DFT results

L12 hafnium trialuminide [Pm-3m]; SCAN (remark: doubtful); Fermi-surface average of vF: 8.007 10⁵ m/s
Hg2STe [P3m1], -1% uniaxial deformation along [0001]; PET-OMat-S (machine-learned potential); lowest Γ-point phonon frequency excluding acoustic modes (imaginary reported as negative): 17.06 cm^-1
YGaN2 [P-4m2]; DFT (PBE); density ρ: 5.182 g/cc; average nearest-neighbor distance: 2.091 angstrom; length of lattice vector a: 3.500 angstrom; c: 4.883 angstrom; mean bond length between the Y site and its 4 nearest neighbours: 2.232 angstrom
AlGa3B2P6 [P-6m2]; r2SCAN+D3(BJ) (remark: doubtful: it includes the strain energy of another functional's geometry); enthalpy of formation: 0.29 eV/atom
manganese iridium nickel nitride (Mn6IrNiN2) [P4/mmm], 2.5 GPa; DFT (LDA); average DOS within approximately ±0.2 eV of the Fermi level: 1.138 states/eV per atom
LaLuAl2O6 [P4/mmm], at 7.5 GPa; DFT (PBEsol); volume: 9.9 Å³ per atom
hafnium zirconate [C2/m], (010)-plane biaxial strain: +1%; DFT (PBE); volume: 11.2 Å³ per atom
rutile germanium(IV) oxide [P42/mnm], (001)-plane biaxial strain: +1.5%; GW (G0W0 from PBE); calculated Eg (direct): 2.626 eV [experimental value: unstrained GeO2 (rutile, P42/mnm): band gap = 4.68 eV]
FeAl [Pm-3m]; DFT (r2SCAN); total magnetic moment per atom: 1.01 μB/atom
WSiC2 [P63mc], (10-10)-plane biaxial strain: -2.4%; DFT (PBE); average DOS within approximately ±0.2 eV of the Fermi level: 0.447 states/eV per atom; total energy per atom referenced to zero strain: 20.11 meV per atom; avg. in-plane stress (+ = tension): -11.16 GPa
InBNP [P3m1]; revTPSS; calculated band gap: 0.00 eV
lithium metaarsenate [R-3c]; DFT (LDA); C33: 97.35 GPa; C44: 27.00 GPa; ν_VRH: 0.263; speed of sound (longitudinal, polycrystalline): 4.941 km/s; aggregate shear-wave velocity VS: 2.804 km/s; Debye temperature (elastic): 428.4 K
Fe6GeSi [P4/mmm], (001)-plane biaxial strain: +2%; DFT (PBEsol); volume: 11.3 Å³ per atom
hafnium tungsten titanium oxide (HfW2TiO8) [P2/m], (001)-plane biaxial strain: -1.2%; DFT (r2SCAN); length of lattice vector a: 4.752 angstrom; b-axis length: 2.920 angstrom; c: 9.781 angstrom; density ρ: 8.837 g/cc; average nearest-neighbor distance: 1.983 angstrom; distance from tungsten to the closest atom in its first coordination shell: 1.910 angstrom
SrBaZr2O6 [Fm-3m]; MACE-MPA-0 (machine-learned potential); enthalpy of formation: -3.36 eV/atom
niobium tungsten molybdenum sulfide (NbWMo2S8) [Pmm2], +3% shear deformation between [100] and [001]; rev-vdW-DF2; average DOS within approximately ±0.4 eV of the Fermi level: 0.301 states/eV per atom; total energy per atom referenced to zero strain: 3.940 meV per atom; σ_shear: 2.365 GPa
lithium indium disulfide [P3m1]; DFT (PBEsol) (remark: without LO-TO splitting); ω_max(Γ): 420 cm^-1 [experimental value: LiInS2 (Pna21): highest zone-centre phonon = 400.4 cm⁻¹ (single crystal, polarized infrared reflectivity fit)]
TiSc2SiO7 [Cm]; PET-MAD-S 1.6 (machine-learned potential); volume: 12.3 Å³ per atom
cobalt platinum nickel silicide (CoPt4Ni3Si8) [Pm]; DFT (PBE); volume: 13.7 Å³ per atom
wurtzite AlAs [P63mc]; GFN1-xTB (tight binding); volume: 21.7 Å³ per atom [experimental value: AlAs (F-43m): volume = 22.67 Å³/atom (diffraction)]
Mg3CTe [Pm-3m], (001)-plane biaxial strain: -0.8%; DFT (PBEsol); total energy per atom referenced to zero strain: 1.078 meV per atom; avg. in-plane stress (+ = tension): -1.216 GPa
Ge3Si3N8 [R3]; MACE-MPA-0+D3(BJ) (machine-learned potential); incompressibility: 224 GPa
WPO5 [Pnma], under biaxial strain of +1% in the (001) plane, other dimensions fixed; DFT (PBE) (remark: doubtful); average DOS within approximately ±0.4 eV of the Fermi level: 0.366 states/eV per atom
hafnium vanadium platinum silicide (Hf2VPtSi4) [Pm], +2% uniaxial deformation along [100]; DFT (PBEsol); calculated band gap: 0.00 eV